Simulation summary

Q: What does DFT-PBE give for a (11-20)-oriented surface of HfZrSe4 (R-3m, no. 166) (5.0 Å film) (remark: doubtful)?
A: The work function Φ is 4.71 eV.

Q: What does DFT-PBEsol give for a (100)-oriented surface of SrCu2Ge2 (I4/mmm, no. 139) (8.4 Å film)?
A: The average nearest-neighbor distance is 2.560 Å, the height difference between the highest and lowest nuclei in the film is 6.728 Å and the shortest interatomic contact is 2.404 Å.

Q: What does PBE+D3(BJ) give for a freestanding sheet of Sn3GeSe8 (P-3m1, no. 164) (1 layer)?
A: The cleavage energy is 0.38 J/m².

Experimentally, undoped WMoS4 (alloy, P63/mmc) has a band gap of 1.4 eV (photoluminescence at ambient conditions).
Q: What does optB88-vdW give for Nb substituting for Mo in WMoS4 (Pmma) (1 in 4)?
A: The theoretical largest gap near EF is 0.571 eV and the theoretical HOMO-LUMO energy gap ΔEHL is 0.000 eV.

Task: estimate the DFT-PBE result for TlInPb2I6 (Amm2, no. 38).
Answer: atomic volume 43.3 Å³ per atom

Q: What does PBE+D3(BJ) give for a freestanding sheet of Pt2SSeTe2 (P3m1, no. 156) (2 layers) (remark: doubtful)?
A: The work function Φ is 4.96 eV.

Q: What does DFT-r2SCAN give for Nb substituting for Ta (6-fold site) in MgTiTa2O8 (P2) (1 in 4) (remark: doubtful: it includes the strain energy of another functional's geometry)?
A: The substitutional energy is 0.74 eV.

Q: What does PBE+D3(BJ) give for HfTiS4 (P2/m, no. 10)?
A: The atomic volume is 19.8 Å³ per atom.

Q: What does DFT (LDA) give for a (11-20)-oriented surface of RuIr (R-3m, no. 166) (8.1 Å film)?
A: The near-Fermi-level density of states (DOS, window half-width ≈ 0.2 eV) is 1.411 states/eV per atom.

Q: What does DFT-PBEsol give for a (100)-oriented surface of BaZrGe2 (Pmn21, no. 31) (3.9 Å film)?
A: The valence band maximum below the vacuum level is 2.26 eV.

Q: What does r2SCAN+rVV10 give for a (100)-oriented surface of HfThSi2O8 (I-4m2, no. 119) (6.9 Å film)?
A: The electron affinity (EA) is 2.79 eV.

Q: What does DFT-PBE give for a neutral vacant Ge site (Va(Ge)) in GeSiN2O (Cm, no. 8) (under -1.5% of biaxial strain in the (001) plane (on the ordered crystal's own axes), 35-atom cell)?
A: The maximum atom-resolved spin moment is 0.549 μ_B.

Task: estimate the DFT-PBE result for a neutral Mg-on-Au antisite in B2 AuMg (Pm-3m) (32-atom cell).
Answer: average outward relaxation of the first-neighbor shell around the defect 0.113 Å and maximum host-atom displacement 0.158 Å

Q: What does DFT-PBEsol give for a (001)-oriented surface of MnCoSi (Pnma, no. 62) (6.8 Å film)?
A: The magnetization M is 1.25 μB/atom.

Q: What does DFT-PBEsol give for a (11-20)-oriented surface of Si2CGe (R3m, no. 160) (6.8 Å film)?
A: The work function Φ is 4.61 eV.

Task: estimate the DFT-r2SCAN result for TiNb2N3 (Cmcm, no. 63).
Answer: E_form -1.47 eV atom⁻¹

Q: What does DFT-r2SCAN give for Sb replacing Ge (Sb(Ge)) in KAgGeF6 (F-43m, no. 216) (1 in 4) (remark: doubtful: it includes the strain energy of another functional's geometry)?
A: The substitutional energy is 2.03 eV.

Q: What does DFT-r2SCAN give for Pd4Te3S5 (R3)?
A: The near-Fermi-level density of states (DOS, window half-width ≈ 0.4 eV) is 0.506 states/eV per atom.

Task: estimate the DFT-PBE result for FeAl2O4 spinel (remark: doubtful: the average over energy may be far from the value at the Fermi level itself, and can even change the other way).
Answer: near-Fermi-level density of states (DOS, window half-width ≈ 0.4 eV) 0.395 states/eV per atom

Experimentally, Fe (Im-3m) has a mean surface energy of 2.17 J/m².
Q: What does EAM (force field) give for a (111)-oriented surface of bcc Fe (4.8 Å film)?
A: The surface energy σ is 1.85 J/m².

Task: estimate the DFT-PBE result for a (100)-oriented surface of Cs2ZrPAs (Immm, no. 71) (7.8 Å film).
Answer: near-Fermi-level density of states (DOS, window half-width ≈ 0.2 eV) 1.038 states/eV per atom

Q: What does DFT-PBE give for neutral antisite Si on the Ti sublattice (Si(Ti)) in C54 TiSi2 (Fddd, no. 70) (under -3% of biaxial strain in the (010) plane, 36-atom cell)?
A: The near-Fermi-level density of states (DOS, window half-width ≈ 0.4 eV) is 0.382 states/eV per atom.

Task: estimate the DFT-r2SCAN result for Cd replacing Ag (Cd(Ag)) (site 5 of 5) in AuAg12In3 (Pmmm, no. 47) (8.33% Cd).
Answer: cell length a 4.106 Å, lattice constant b 5.952 Å, c 12.00 Å, doped-site bond distance d_avg, averaged over the 12 nearest neighbours 2.973 Å and ΔV/V (per-atom volumes) 1.131 %

Q: What does DFT-PBE give for MnCo2Au (Pmm2, no. 25)?
A: The cell length a is 2.999 Å, the lattice constant b is 3.068 Å, the c is 5.867 Å, the D_calc is 11.37 g/cm³, the average nearest-neighbor distance is 2.519 Å and the shortest interatomic contact is 2.421 Å.